LDA predicts that the (110) surface of NbP (space group I41md) (5.8 Å film) has a vacuum work function of 4.1 eV. LDA predicts that Cl_Se in TiSSe (space group #156) (1 in 9) (remark: doubtful) has a DOS within ~0.4 eV of E_F of 0.331 states/eV per atom. PBE predicts that hexagonal ZnTe (space group #186) has an a-axis lattice constant of 4.360 angstrom, a unit-cell edge length c of 7.176 angstrom, a density of 5.426 g/cm3, a mean NN distance of 2.675 angstrom and a smallest interatomic separation of 2.675 angstrom. When ZnTe (P63mc) is measured, a = 4.31, c = 7.09 Å (wurtzite, 298 K). When ZnTe (sphalerite type, F-43m) is measured, the density is 5.641 g/cm³ (298 K, X-ray diffraction). PBE gives V_In× in ordered In0.5Al0.5N (space group #31) (32-atom cell) an average nearest-neighbor outward relaxation at the defect site of 0.136 angstrom and a maximum host-atom displacement of 0.213 angstrom. r2SCAN+rVV10 predicts that V_Te× (next to 3 Sc) in ScGe2SbTe5 (space group #156) (36-atom cell, from the pure elements) has a formation energy E_f of 3.5 eV. PET-OMAD-S (machine-learned potential) gives HP3-SiS2 a volume per atom of 22 Å³/atom. Measurements on SiS2 (I-42d) find a volume of 21.34 Å³/atom (diffraction). SCAN predicts that TiTaC2 (space group #10) has a DOS within ~0.4 eV of E_F of 0.271 states/eV per atom. PET-OMAD-S (machine-learned potential) gives ordered Ta0.5Nb0.5B (space group #38) a bulk modulus B_0 of 247 GPa. optB88-vdW predicts that SbNbSe4 (space group P2/m) has a DOS within ~0.2 eV of E_F of 0.213 states/eV per atom. r2SCAN predicts that Co2ZrSi2 (space group #69) has a DOS within ~0.4 eV of E_F of 0.480 states/eV per atom. PBE+D3(BJ) gives a 2D slab of Sb2STe2 (space group #160) (3 layers) (remark: doubtful) a vacuum work function of 5.7 eV. Measurements on Sb2STe2 (R-3m) find a work function of 5 eV (single crystal, (0001) face, two-photon photoemission). PBEsol gives Pd_Ni (next to 3 As and 3 Se) in Ni4As3Se5 (space group #146) (1 in 8) an a-axis lattice constant of 8.240 angstrom, a unit-cell edge length c of 10.13 angstrom, a mean dopant-site bond length (CN = 6) of 2.504 angstrom and a change in cell volume per atom of 2.008 %.